## Li2In2SiS6 (space group Cc, #9), using the r²SCAN-relaxed structure
evGW0 results
theoretical Eg (direct): 4.09 eV
lab value: band gap 3.61 eV

## chalcopyrite CdSnAs2 (space group I-42d)
HSE06+D3 results
a: 6.058 Å
cell parameter along the c axis: 11.841 Å
lab value: a = 6.094, c = 11.918 Å (chalcopyrite, x-ray diffraction)

## rhombohedral AgTaO3 (space group R3c, #161)
r2SCAN+rVV10 results
mean atomic volume: 12.0 A^3/atom
lab value: volume 12.10 Å³/atom (diffraction)

## CoPS3 (space group C2/m, #12)
HSE06+D3 results
remark: D3 may have made this false
theoretical Eg (direct): 2.80 eV

## rocksalt PbSe
r2SCAN+D3 results
remark: without LO-TO splitting
top zone-centre optical mode: 42 cm⁻¹
lab value: zone-centre TO phonon 44 cm⁻¹ (300 K)

## 6H-B phase of Ba3NiSb2O9
BLYP results
theoretical energy gap: 0.12 eV

## β-NaFeO2-type LiInS2
optB88-vdW results
mean atomic volume: 23.0 A^3/atom
lab value: volume 22.43 Å³/atom (diffraction)

## HoMnO3 (space group P63cm)
revTPSS results
mean atomic volume: 12.2 A^3/atom
lab value: volume 12.43 Å³/atom (diffraction)

## CePO4 (space group P21/c)
PET-OMat, Reuss's bound at 300 K, on a structure that the potential relaxed and DFT didn't results
compression modulus: 94 GPa
lab value: bulk modulus 121 GPa (polycrystal)

## rock-salt SrTe (space group Fm-3m)
optB88-vdW results
mean atomic volume: 37.2 A^3/atom

## KOH (space group P21/c, #14)
PBE0 results
theoretical Eg (direct): 6.24 eV

## chrysoberyl (BeAl2O4), using the r²SCAN-relaxed structure
r2SCANh results
theoretical Eg (direct): 8.27 eV
lab value: band gap 9.0 eV (chrysoberyl, single crystal)

## pyrite-type PtSb2 (space group Pa-3, #205)
r2SCAN+D3 results
isotropic modulus of rigidity: 73.3 GPa
isotropic Young's modulus: 184 GPa
ν_iso: 0.253
second-order elastic constant C11: 256 GPa
second-order elastic constant C12: 57.8 GPa
second-order elastic constant C13: 57.8 GPa
lab value: C11 260 GPa (pyrite, single crystal, 298 K, ultrasonic pulse-echo), C12 68 GPa (pyrite, single crystal, 298 K, ultrasonic pulse-echo)

## CeCo3B2 (space group P6/mmm)
DFT (LDA) results
mean atomic volume: 10.4 A^3/atom
lab value: volume 11.23 Å³/atom (diffraction)

## Ga2SnGeS6 (space group Fdd2, #43)
MS2 results
a: 7.235 Å
b lattice parameter: 45.155 Å
cell parameter along the c axis: 11.901 Å
lab value: a = 7.229, b = 45.366, c = 11.607 Å (298 K, diffraction, on the paper's own axes)

## dolerophanite (Cu2O(SO4))
vdW-DF-cx results
spin magnetic moment of Cu: 0.49 μB
lab value: ordered moment 0.86 μB (monoclinic dolerophanite, for Cu, 1.5 K, neutron powder diffraction)